Calculated properties

1. rock-salt BrNa (space group Fm-3m): rev-vdW-DF2 (remark: without LO-TO splitting) highest zone-center phonon 139 cm⁻¹; vs experiment: BrNa (Fm-3m): highest zone-centre phonon 135 cm⁻¹ (film, far-infrared transmission)
2. Tl2Te3 (space group Cc): DFT-PBE volume 37.3 Å³ per atom; vs experiment: volume 32.91 Å³/atom (diffraction)
3. BO2Rb (space group R-3c): r2SCAN0 formation energy -2.47 eV per atom; vs experiment: formation enthalpy -232 kcal/mol, or -2.515 eV/atom (298 K)
4. L21 MnPd2Sn: r2SCAN+rVV10 magnetic moment 1.09 μB per atom; vs experiment: saturation moment per atom 1.06 μB (L2_1)